RhCo [P$\bar{6}$m2] by SevenNet-l3i5 (machine-learned potential) -> volume per atom 13 Å³/atom
FeSi-type RuSi [P2$_1$3] by GW (G0W0 from PBEsol) (remark: doubtful: the step to a band edge, which was taken from another method's bands, may not hold here) -> calculated min. direct gap 0.530 eV; vs experimental value: band gap 0.26 eV (electrical transport)